Q: What does hybrid DFT (HSE06) give for MgHgSn2P4 [I-4]?
A: The energy of formation is -0.2 eV per atom.

Task: estimate the DFT-PBEsol result for CaZn2As2 [P-3m1] (-2% biaxial strain in the (0001) plane).
Answer: calculated smallest direct gap 0.732 eV

Task: estimate the DD-r2SCANH result for GaPbIO6 [P312] (+1% biaxial strain in the (0001) plane, other dimensions held).
Answer: calculated smallest direct gap 4.358 eV

Q: What does HSE03 give for trigonal MgYAlSi$_2$ [P3m1]?
A: The volume is 21 Å³ per atom.

Task: estimate the vdW-DF2 result for rhombohedral Hg$_2$Cd$_3$S$_4$Se [R3m].
Answer: lowest optical phonon at the zone centre (negative if imaginary) 17.09 cm⁻¹

Q: What does PBEsol+SOC give for orthorhombic Ag$_2$CuIn [Pmm2]?
A: The calculated band gap is 0.0 eV.

Q: What does DFT-PBEsol give for AuIn3As2Te2 [P-4m2] (+4.5% shear strain between [110] and [001]) (remark: without LO-TO splitting)?
A: The top optical phonon is 206 cm⁻¹.

Q: What does PET-MAD-S 1.6 (machine-learned potential) give for trigonal Ga$_4$N$_3$As [P3m1] (-3% [1-100] uniaxial strain)?
A: The volume is 14 Å³ per atom.

Q: What does r2SCAN+D3(BJ) give for gamma-TaNO (ε$_{biax}$ = -2.4% in the (001) plane) (remark: without LO-TO splitting)?
A: The top optical phonon is 1026 cm⁻¹.
In the lab, unstrained TaNO (P21/c) shows a highest zone-centre phonon of 835 cm⁻¹ (powder, Raman at ambient conditions).

Q: What does DFT-PBEsol give for tetragonal SrNiSnN [P4/nmm]?
A: The elastic constant C44 is 17.09 GPa, the Poisson's ratio (Hill average) is 0.353, the longitudinal speed of sound in a polycrystal is 4.515 km/s, the transverse speed of sound in a polycrystal is 2.152 km/s and the elastic Debye temperature is 275.1 K.

Task: estimate the DFT (LDA) result for rhombohedral Y$_2$SeS [R3m] (remark: without LO-TO splitting).
Answer: top optical phonon 336 cm⁻¹

Task: estimate the HISS result for Ba2ZrSnO6 [Fm-3m] (at 1.5 GPa).
Answer: calculated band gap 7.0 eV
In the lab, BaZr0.5Sn0.5O3 (alloy, Pm-3m) at ambient pressure shows a band gap of 4.2 eV (UV-vis diffuse reflectance at room temperature).